1. Ga3AlAs4 in I-42m, +3% uniaxial strain along [100]: DFT-PBEsol lowest zone-centre optic mode frequency (negative when imaginary) 75.13 cm^-1
2. ordered Fe$_{2}$As$_{0.5}$P$_{0.5}$ in P4mm: PW91 (remark: doubtful: it includes the strain energy of another functional's geometry) formation energy from the elements -0.21 eV per atom
3. K$_{3}$Au$_{3}$Sb$_{2}$ in R$\bar{3}$m, uniaxially strained by -1.5% along [0001]: DFT-PBE (remark: without LO-TO splitting) maximum zone-center phonon frequency (no LO-TO splitting) 182 cm^-1
4. GeC in P3m1, (0001) in-plane biaxial strain of -4.5%, no out-of-plane cell relaxation: HSE06@PBE calculated band-gap energy 2.48 eV
5. GePbCSn in P-4m2, -2.4% biaxial strain in the (001) plane: DFT-PBE ε$_{⊥}$ (normal to the (001) plane) 2.879 %
6. ordered MoS$_{1.5}$Se$_{0.5}$ in P3m1: GW (G0W0@PBEsol) calculated band-gap energy 1.01 eV [experiment: MoS1.5Se0.5 (alloy, P63/mmc): optical gap 1.79 eV (1 layer, photoluminescence)]
7. ordered CdTe$_{0.25}$S$_{0.75}$ in P$\bar{4}$3m, uniaxially strained by +1.6% along [111]: PET-MAD-S 1.6+D3(BJ) (machine-learned potential) cell volume per atom 27.3 Å3/atom
8. orthorhombic NiGe in Pnma: DFT-PBEsol cell volume per atom 13.1 Å3/atom [experiment: volume 13.40 Å³/atom (diffraction)]
9. YAlN2 in P4/mmm: PET-MAD-S 1.6 (machine-learned potential) cell volume per atom 12.1 Å3/atom
10. cubic Cs$_{2}$AgSbCl$_{6}$, +2% (110) biaxial strain: PBEsol+D3(BJ) calculated band-gap energy 0.97 eV
11. Si$_{3}$CGe$_{2}$ in P3m1, +1.5% (0001) biaxial strain: DFT-PBEsol (remark: doubtful) DOS near E$_{F}$ (about ±0.2 eV) 0.121 states/eV per atom
12. ordered Mg$_{0.5}$Cd$_{0.5}$S in R$\bar{3}$m, (0001) in-plane biaxial strain of +1.5%, no out-of-plane cell relaxation: DFT-PBEsol hole effective mass (harmonic mean over directions) 0.689 mₑ
13. Cs$_{2}$ZnSeSO$_{6}$ in R$\bar{3}$m, R$\bar{3}$m-type order, 0% pairs of dissimilar atoms: MACE-MPA-0 (machine-learned potential) energy difference ΔE with respect to the R3m ordered configuration 2.595 meV/atom
14. MoS$_{3}$, two-dimensional structure: DFT (LDA) ionization potential (IP) 6.68 eV
15. Ta$_{2}$MoHg in Fm$\bar{3}$m: DFT (LDA) lowest zone-centre optic mode frequency (negative when imaginary) 117.5 cm^-1
16. HfV$_{3}$O$_{8}$ in Pmmm, +4.5% (001) biaxial strain: DFT-PBEsol cell volume per atom 11.3 Å3/atom
17. Ti$_{3}$Ir$_{3}$Ge$_{2}$Si in P3: DFT (LDA) DOS near E$_{F}$ (about ±0.2 eV) 0.657 states/eV per atom
18. MnFePt$_{6}$ in P4/mmm: DFT-PBE DOS near E$_{F}$ (about ±0.2 eV) 0.841 states/eV per atom, degree of spin polarisation around E$_{F}$ 0.42 %, highest spin magnetic moment among all atomic sites 3.823 Bohr magnetons
19. Sn$_{2}$VSe$_{3}$Te$_{3}$ in P3m1: optB88-vdW cell volume per atom 27.5 Å3/atom
20. SrCu$_{2}$B$_{2}$O$_{6}$ in I4/mcm: DFT-PBE (remark: not the ground state) total magnetic moment per atom 0.00 μB per atom
21. CSi5 in P3m1: DFT-PBE cell volume per atom 17.0 Å3/atom
22. LiAsCr$_{4}$O$_{8}$ in I$\bar{4}$m2, -1% (001) biaxial strain: DFT-PBEsol c-axis length 8.281 Å, density 4.800 g/cm^3, average distance from each atom to its closest neighbor 1.972 Å, shortest bond length from Li to its first coordination sphere 1.972 Å, longest Li bond length in the first coordination shell 1.972 Å, ε$_{⊥}$ (normal to the (001) plane) 1.368 %
23. YAlO$_{3}$ in R32: MACE-MPA-0 (machine-learned potential) bulk modulus 174 GPa [experiment: YAlO3 (GdFeO3-type perovskite, Pnma): bulk modulus 192 GPa (isothermal, from high-pressure compression)]
24. Sr$_{2}$ZrTiO$_{6}$ in P4/mmm: DFT-PBE (remark: doubtful: it includes the strain energy of another functional's geometry) formation energy from the elements -3.18 eV per atom